Computed values

DFT-r2SCAN run on NbSrO3 [I4/mcm] finished: a-axis length = 5.683 Å, cell length c = 8.109 Å, density = 5.795 g/cm³, average distance from each atom to its closest neighbor = 2.158 Å, shortest interatomic distance involving Nb = 2.024 Å
DFT-r2SCAN run on Al3InAs4 [P-43m] finished: a-axis length = 5.779 Å, density = 4.263 g/cm³, average distance from each atom to its closest neighbor = 2.486 Å
DFT-r2SCAN run on Cu2PbSrAs2 [P-3m1] finished: a-axis length = 4.194 Å, cell length c = 8.611 Å, density = 7.237 g/cm³, average distance from each atom to its closest neighbor = 2.679 Å
DFT-r2SCAN run on AlGaSb2O8 [P2], -0.5% biaxial strain in the (001) plane finished: a-axis length = 4.479 Å, unit-cell parameter b = 5.478 Å, cell length c = 4.995 Å, density = 6.344 g/cm³, average distance from each atom to its closest neighbor = 1.928 Å, shortest O nearest-neighbour distance = 1.897 Å
DFT-r2SCAN run on PdRb2F2Br2 [Pmm2] finished: a-axis length = 4.001 Å, unit-cell parameter b = 6.985 Å, cell length c = 6.944 Å, density = 4.066 g/cm³, average distance from each atom to its closest neighbor = 2.398 Å, average nearest-neighbor distance for bromine atoms = 2.392 Å
DFT-r2SCAN run on MoSi3C4 [P3m1] finished: a-axis length = 3.094 Å, cell length c = 10.59 Å, density = 4.319 g/cm³, average distance from each atom to its closest neighbor = 1.903 Å
DFT-PBEsol run on lithium peroxide (LiO) [C2/m] finished: a-axis length = 5.642 Å, unit-cell parameter b = 3.493 Å, cell length c = 3.889 Å, density = 2.158 g/cm³, average distance from each atom to its closest neighbor = 1.732 Å, conventional unit cell angle β = 112.9 degrees [expt.: LiO (hexagonal, P63/mmc): density 2.31 g/cm³ (298 K)]
DFT-r2SCAN run on wurtzite aluminium phosphide [P63mc], under biaxial strain of +1.6% in the (0001) plane finished: a-axis length = 3.924 Å, cell length c = 6.300 Å, density = 2.291 g/cm³, average distance from each atom to its closest neighbor = 2.381 Å, shortest P nearest-neighbour distance = 2.381 Å, longest center-to-vertex distance in the P coordination polyhedron = 2.392 Å [expt.: unstrained AlP (sphalerite, F-43m): density 2.36 g/cm³ (X-ray density)]
r²SCAN+rVV10 run on Pt2SSe2Te [P3m1] finished: a-axis length = 3.763 Å, cell length c = 10.52 Å, density = 9.111 g/cm³, average distance from each atom to its closest neighbor = 2.523 Å
DFT-r2SCAN run on AuCsH3 [I4/mmm] finished: a-axis length = 6.429 Å, cell length c = 9.079 Å, density = 5.892 g/cm³, average distance from each atom to its closest neighbor = 1.969 Å, average nearest-neighbor distance around Cs (CN = 12) = 3.274 Å
DFT-PBEsol run on SrSe2 [C2/m] (remark: doubtful: a label or description may not fit the structure that was computed) finished: a-axis length = 6.015 Å, conventional unit cell angle β = 112.9 degrees
DFT-r2SCAN run on Y2InCu3O6 [C2/m], at 12 GPa finished: a-axis length = 5.784 Å, unit-cell parameter b = 10.01 Å, cell length c = 5.982 Å, density = 5.875 g/cm³, average distance from each atom to its closest neighbor = 1.884 Å, shortest O nearest-neighbour distance = 1.780 Å
r²SCAN+D3(BJ) run on MoHfS3Te [P3m1], under 4 GPa finished: a-axis length = 3.309 Å, cell length c = 12.47 Å, density = 6.999 g/cm³, average distance from each atom to its closest neighbor = 2.515 Å, shortest S nearest-neighbour distance = 2.429 Å, longest center-to-vertex distance in the S coordination polyhedron = 2.452 Å
DFT-r2SCAN run on Ba3B2Ti3O12 [P-62m], under biaxial strain of +1.6% in the (0001) plane finished: a-axis length = 8.940 Å, cell length c = 3.767 Å, density = 4.899 g/cm³, average distance from each atom to its closest neighbor = 1.817 Å, shortest Ba nearest-neighbour distance = 2.758 Å, longest center-to-vertex distance in the Ba coordination polyhedron = 3.299 Å [expt.: unstrained Ba3B2Ti3O12 (P-62m): a = 8.738, c = 3.942 Å (diffraction)]
DFT-HSE06 run on GaBiF6 [R-3] finished: a-axis length = 5.640 Å, cell length c = 14.39 Å, density = 4.934 g/cm³, average distance from each atom to its closest neighbor = 1.943 Å, shortest Bi nearest-neighbour distance = 2.266 Å, longest center-to-vertex distance in the Bi coordination polyhedron = 2.266 Å
DFT-r2SCAN run on Mo2W [Cmmm] finished: a-axis length = 4.465 Å, unit-cell parameter b = 13.39 Å, cell length c = 3.156 Å, density = 13.22 g/cm³, average distance from each atom to its closest neighbor = 2.733 Å
DFT-r2SCAN run on Ga8P7As [P3m1] finished: a-axis length = 3.861 Å, cell length c = 25.47 Å, density = 4.290 g/cm³, average distance from each atom to its closest neighbor = 2.367 Å
r²SCAN+D3(BJ) run on OsHBr6 [C2/m], under 8 GPa finished: a-axis length = 5.929 Å, unit-cell parameter b = 10.21 Å, cell length c = 5.946 Å, density = 6.643 g/cm³, average distance from each atom to its closest neighbor = 2.129 Å, shortest Os nearest-neighbour distance = 2.405 Å
DFT-PBEsol run on fcc platinum finished: a-axis length = 3.917 Å, density = 21.56 g/cm³, average distance from each atom to its closest neighbor = 2.770 Å, shortest interatomic distance involving Pt = 2.770 Å [expt.: a = 3.92 Å (cubic), density 21.5 g/cm³ (fc cubic, 293 K)]
DFT-r2SCAN run on CdZnSSe [Cm], under biaxial strain of -1% in the (001) plane finished: a-axis length = 14.97 Å, unit-cell parameter b = 4.008 Å, cell length c = 7.124 Å, density = 5.045 g/cm³, average distance from each atom to its closest neighbor = 2.417 Å, shortest S nearest-neighbour distance = 2.318 Å
DFT-r2SCAN run on Al2PSb [P-4m2], under biaxial strain of -2% in the (110) plane finished: a-axis length = 4.109 Å, cell length c = 5.721 Å, density = 3.555 g/cm³, average distance from each atom to its closest neighbor = 2.460 Å, shortest P nearest-neighbour distance = 2.413 Å, longest center-to-vertex distance in the P coordination polyhedron = 2.413 Å
DFT-HSE06 run on ZnCd3Se4 [R3m], under 1 GPa finished: a-axis length = 4.233 Å, cell length c = 41.76 Å, density = 5.524 g/cm³, average distance from each atom to its closest neighbor = 2.571 Å, shortest Se nearest-neighbour distance = 2.452 Å, longest center-to-vertex distance in the Se coordination polyhedron = 2.641 Å
DFT-r2SCAN run on Cu2BaGeSe4 [I222], under biaxial strain of -1.5% in the (001) plane finished: a-axis length = 6.430 Å, unit-cell parameter b = 7.551 Å, cell length c = 8.477 Å, density = 5.269 g/cm³, average distance from each atom to its closest neighbor = 2.437 Å, shortest Ge nearest-neighbour distance = 2.372 Å [expt.: unstrained Cu2BaGeSe4 (trigonal, P31): density 5.451 g/cm³ (from X-ray cell)]
DFT-r2SCAN run on MgNb2Ni3 [P4/mmm] finished: a-axis length = 2.765 Å, cell length c = 10.90 Å, density = 7.693 g/cm³, average distance from each atom to its closest neighbor = 2.659 Å, shortest Ni nearest-neighbour distance = 2.639 Å, longest center-to-vertex distance in the Ni coordination polyhedron = 2.765 Å
DFT-r2SCAN run on AlCo3W2 [Cmmm], under biaxial strain of -3.6% in the (001) plane finished: a-axis length = 4.067 Å, unit-cell parameter b = 12.53 Å, cell length c = 2.813 Å, density = 13.24 g/cm³, average distance from each atom to its closest neighbor = 2.399 Å, shortest Al nearest-neighbour distance = 2.303 Å
DFT-r2SCAN run on GaIn2PAs2 [Cm] finished: a-axis length = 7.215 Å, unit-cell parameter b = 4.171 Å, cell length c = 10.23 Å, density = 5.177 g/cm³, average distance from each atom to its closest neighbor = 2.513 Å, average nearest-neighbor distance around Ga (CN = 4) = 2.505 Å
DFT-PBEsol run on Ga3AlN2P2 [P3m1], +0.75% uniaxial strain along [11-20] finished: a-axis length = 3.500 Å, cell length c = 11.65 Å, density = 4.361 g/cm³, average distance from each atom to its closest neighbor = 2.047 Å, shortest P nearest-neighbour distance = 2.257 Å, longest center-to-vertex distance in the P coordination polyhedron = 2.351 Å
DFT-r2SCAN run on SnAuCu [I4/mmm], under biaxial strain of +0.5% in the (001) plane finished: a-axis length = 4.140 Å, cell length c = 12.72 Å, density = 11.55 g/cm³, average distance from each atom to its closest neighbor = 2.684 Å, shortest Cu nearest-neighbour distance = 2.654 Å, longest center-to-vertex distance in the Cu coordination polyhedron = 2.928 Å
DFT-r2SCAN run on Heusler AlNi2Hf [Fm-3m] finished: a-axis length = 6.042 Å, density = 9.723 g/cm³, average distance from each atom to its closest neighbor = 2.616 Å [expt.: a = 6.08 Å]
r²SCAN+D3(BJ) run on Janus SnSSe [P3m1] finished: a-axis length = 3.743 Å, cell length c = 6.084 Å, density = 5.169 g/cm³, average distance from each atom to its closest neighbor = 2.628 Å, shortest Sn nearest-neighbour distance = 2.600 Å, longest center-to-vertex distance in the Sn coordination polyhedron = 2.683 Å
DFT-r2SCAN run on RhSi2 [Fm-3m] finished: a-axis length = 5.640 Å, density = 5.889 g/cm³, average distance from each atom to its closest neighbor = 2.442 Å, average nearest-neighbor distance around Rh (CN = 8) = 2.442 Å
r²SCAN+D3(BJ) run on 1T-hafnium disulphide, uniaxial [11-20] strain of -0.75% finished: a-axis length = 3.617 Å, cell length c = 5.872 Å, density = 6.083 g/cm³, average distance from each atom to its closest neighbor = 2.530 Å, shortest S nearest-neighbour distance = 2.530 Å, longest center-to-vertex distance in the S coordination polyhedron = 2.536 Å [expt.: unstrained HfS2 (hexagonal, P-3m1): a = 3.64, c = 5.84 Å, density 6.03 g/cm³ (theoretical density)]